TmTlGeCl6 in No. 149 / r2SCAN+rVV10 shifted to the HSE06 gap (remark: 4f levels left out) / E_onset (direct absorption, α = 1/μm) 4.79 eV / calculated absorption onset energy minus bandgap 0.20 eV / E_onset (direct absorption, α = 10/μm) 4.83 eV / absorption coefficient at 589 nm from direct transitions 0.00 per μm / η_max of an ideal 0.5 μm thick solar cell (direct transitions only) 0.0 %
Ba3Ca2Ge2N6 in C2/c / DFT (r2SCAN) / closest Ge–N contact distance 1.85 Å / closest Ca–N contact distance 2.33 Å / closest Ba–N contact distance 2.59 Å
MnCa6O8 in No. 225 / r2SCAN+U / magnetic moment per atom 0.00 μB/atom
ZnPtRhTi in No. 216 / DFT (r2SCAN) / wavelength of the dip in reflectivity 560 nm / reflectivity at the dip wavelength 42 %
Sr2RhAuAl4 in Amm2 / DFT (r2SCAN) / average volume per atom 22.7 Å^3/atom
Nb4KO6 in No. 123 / DFT (r2SCAN) / average volume per atom 12.9 Å^3/atom [experiment: volume = 12.86 Å³/atom (diffraction)]
Zn2Pt5Pd2 in No. 12 / DFT (r2SCAN) / imaginary dielectric function ε2 (interband only) at 3 eV 12 / imaginary dielectric function ε2 (interband only) at 5 eV 5.2
PuCdRbBr6 in No. 163 / r2SCAN+rVV10 / energy above the convex hull 53 meV/atom / cohesive energy per atom 3.27 eV atom⁻¹ / theoretical density 4.59 g/cm3 / SOC-corrected formation energy -1.612 eV atom⁻¹
Y4Ga2O in I4/mmm / DFT (r2SCAN) / density of states at the Fermi level 0.25 per eV per atom
C16H13FO2S in P-1 / r2SCAN+rVV10 / closest C–H contact distance 1.08 Å / closest C–F contact distance 1.36 Å / C–C nearest-neighbor distance 1.37 Å / closest C–O contact distance 1.37 Å / closest O–S contact distance 1.50 Å
RbGdNiO3 in Cmcm / r2SCAN+U / formation energy from the elements -2.22 eV atom⁻¹
HgAgTlF6 in No. 102 / DFT (r2SCAN) / average atomic basin volume of thallium from Bader analysis 15.6 Å3 / average atomic basin volume of silver from Bader analysis 20.0 Å3 / average atomic basin volume of mercury from Bader analysis 19.1 Å3 / average atomic basin volume of fluorine from Bader analysis 15.8 Å3